lanthanum cadmium germanide (LaCdGe) (space group P-6m2); PBEsol; mean density of states in a window of roughly ±0.2 eV centred on E_F 0.612 states/eV per atom; Fermi-surface average of v_F 4.205 10⁵ m/s
VTaCN (space group Pmm2), at 4 GPa; revPBE; mean density of states in a window of roughly ±0.2 eV centred on E_F 0.725 states/eV per atom; Fermi-surface average of v_F 2.604 10⁵ m/s
Fe-Co-Pd compound FeCo2Pd (space group P4mm); r2SCAN; mean density of states in a window of roughly ±0.2 eV centred on E_F 0.783 states/eV per atom; Fermi-surface average of v_F 3.544 10⁵ m/s; spin polarization ratio near the Fermi energy -65.72 %; largest local magnetic moment (spin contribution) 3.076 μB
Ag3In (space group Pm-3m), on the lattice of Mg3In; r2SCAN+rVV10; mean density of states in a window of roughly ±0.2 eV centred on E_F 0.359 states/eV per atom; Fermi-surface average of v_F 11.29 10⁵ m/s
ordered In0.375Al0.625 (space group P2/m); optB88-vdW (remark: doubtful: the cells may differ in a second way, such as a distortion that only some of them made, so their differences needn't come from the stated change); mean density of states in a window of roughly ±0.2 eV centred on E_F 0.397 states/eV per atom
palladium titanium nickel germanide (Pd2TiNiGe2) (space group P-6m2); PBE; mean density of states in a window of roughly ±0.2 eV centred on E_F 0.703 states/eV per atom
manganese niobium phosphide (MnNbP2) (space group P-3m1); WC; mean density of states in a window of roughly ±0.2 eV centred on E_F 0.571 states/eV per atom; Fermi-surface average of v_F 3.146 10⁵ m/s; spin polarization ratio near the Fermi energy -14.24 %; largest local magnetic moment (spin contribution) 2.080 μB
Ti-Co-Ni-Al compound TiCoNiAl (space group P4mm); PBEsol; mean density of states in a window of roughly ±0.2 eV centred on E_F 0.931 states/eV per atom; Fermi-surface average of v_F 2.673 10⁵ m/s; Drude ħω_p (rms average over x, y and z) 4.303 eV; bare in-plane plasma frequency ω_p,ab 3.939 eV; c-axis Drude plasma frequency 4.951 eV; ρ_0λ averaged over transport directions 8.763 10⁻¹⁶ Ω m²
ReSSe (space group R3m); PW91; mean density of states in a window of roughly ±0.2 eV centred on E_F 0.714 states/eV per atom; Fermi-surface average of v_F 3.406 10⁵ m/s
ilmenite TiFeO3; PBE; mean density of states in a window of roughly ±0.2 eV centred on E_F 0.433 states/eV per atom; spin polarization ratio near the Fermi energy -100 %; largest local magnetic moment (spin contribution) 3.524 μB [expt.: ordered moment = 4 μB (ilmenite, for Fe)]
Ti2CO (space group R-3m), -1% (11-20) biaxial strain; PBE; mean density of states in a window of roughly ±0.2 eV centred on E_F 0.423 states/eV per atom; strain energy per atom 2.838 meV atom⁻¹; average in-plane stress (σ_xx + σ_yy)/2 (tensile > 0) -4.757 GPa
tantalum germanide (Ta4Ge3) (space group C2/m); revPBE; mean density of states in a window of roughly ±0.2 eV centred on E_F 0.657 states/eV per atom
NdVO3 (space group Pm-3m), at 1.5 GPa; PBEsol; mean density of states in a window of roughly ±0.2 eV centred on E_F 1.502 states/eV per atom; spin polarization ratio near the Fermi energy 73.87 %; largest local magnetic moment (spin contribution) 3.167 μB
lead zirconium tantalum oxide (Pb2ZrTaO6) (space group P4/mmm), -2.25% (001) biaxial strain; PBEsol; mean density of states in a window of roughly ±0.2 eV centred on E_F 0.418 states/eV per atom; strain energy per atom 18.69 meV atom⁻¹; average in-plane stress (σ_xx + σ_yy)/2 (tensile > 0) -9.741 GPa
bismuth titanium aluminum oxide (Bi2TiAlO6) (space group P4/mmm); LDA; mean density of states in a window of roughly ±0.2 eV centred on E_F 0.330 states/eV per atom
FeAlNSb (space group P3m1); r2SCAN; mean density of states in a window of roughly ±0.2 eV centred on E_F 0.533 states/eV per atom; Fermi-surface average of v_F 5.383 10⁵ m/s
AlCu (space group P4/mmm); PBE; mean density of states in a window of roughly ±0.2 eV centred on E_F 0.335 states/eV per atom
MoSiC2 (space group P3m1), +2% biaxial strain in the (10-10) plane; WC (remark: doubtful: the average over energy may be far from the value at the Fermi level itself, and can even change the other way); mean density of states in a window of roughly ±0.2 eV centred on E_F 0.313 states/eV per atom
zirconium tantalum silicide (ZrTa2Si6) (space group C222), -1.6% (010) biaxial strain; PBE; mean density of states in a window of roughly ±0.2 eV centred on E_F 0.218 states/eV per atom; strain energy per atom 10.98 meV atom⁻¹; average in-plane stress (σ_xx + σ_yy)/2 (tensile > 0) -7.354 GPa
Pt-Al compound PtAl4 (space group Ccce); PBEsol; mean density of states in a window of roughly ±0.2 eV centred on E_F 0.327 states/eV per atom
platinum nickel silicide (PtNi3Si4) (space group R3); PBEsol; mean density of states in a window of roughly ±0.2 eV centred on E_F 0.382 states/eV per atom
Mo (space group Im-3m), at 6 GPa; PBEsol; mean density of states in a window of roughly ±0.2 eV centred on E_F 0.612 states/eV per atom; Fermi-surface average of v_F 8.217 10⁵ m/s; Drude ħω_p (rms average over x, y and z) 9.034 eV; ρ_0λ averaged over transport directions 5.734 10⁻¹⁶ Ω m² [expt.: Mo (Im-3m): product of resistivity and mean free path = 6.2 10⁻¹⁶ Ω m² (film, 295 K, by Fuchs' model, Fuchs-Sondheimer fit of resistivity against thickness); Mo (Im-3m) at ambient pressure: plasma energy = 7.2 eV (295 K, Drude fit)]
Pd4GeSi3 (space group Pm); LDA; mean density of states in a window of roughly ±0.2 eV centred on E_F 0.276 states/eV per atom
zirconium titanium telluride (Zr6TiTe2) (space group P-62m); RPBE; mean density of states in a window of roughly ±0.2 eV centred on E_F 0.914 states/eV per atom